According to r²SCAN, BeCd₄S₂Se₃ (R3m) has a density of 5.010 g/cm³, a mean distance to the nearest neighbour of 2.475 Å, a lattice constant a of 4.114 Å, a lattice constant c of 51.53 Å and a mean distance from the Be site to its 4 nearest neighbours of 2.375 Å.

At the HSE level, PdSeO₄ (palladium selenate) (C2/c) shows a computed smallest direct gap of 3.518 eV.

According to PET-OMAD-S (machine-learned potential), layered hexagonal MgMoN₂ (pressure: 6 GPa) (remark: without LO-TO splitting) has a top optical phonon of 814 cm⁻¹.

According to optB88-vdW, HfS₃ (hafnium trisulfide) (P2₁/m) (-4.5% strain applied along the [010] axis) has a volume of 20 Å³ per atom.

At the HSE level, kesterite Cu₂ZnGeTe₄ (under biaxial strain of -1.5% in the (001) plane, other dimensions fixed) shows a computed smallest direct gap of 0.920 eV, an energy relative to the unstrained cell of 4.523 meV/atom and a mean in-plane stress, positive in tension of -1.813 GPa.

At the GW (G0W0@r2SCAN) level, Ga2AlN3 (I-4m2) shows a computed smallest direct gap of 4.044 eV. Measurements on Ga2AlN3 (alloy, P63mc) find a band gap of 4.09 eV (film, photoluminescence peak).

At the GGA-PBEsol level, BaCo₂Sn₂ (I4/mmm) shows an energy of formation of -0.2 eV per atom.

At the rVV10 level, ZrS₂ (zirconium disulfide) (P6₃mc) (uniaxial ε_[112̄0] = +3%, ε⊥ = 0) (remark: without LO-TO splitting) shows a top optical phonon of 320 cm⁻¹. Experiment gives unstrained ZrS2 (P-3m1) a highest zone-centre phonon of 335 cm⁻¹ (Raman at room temperature).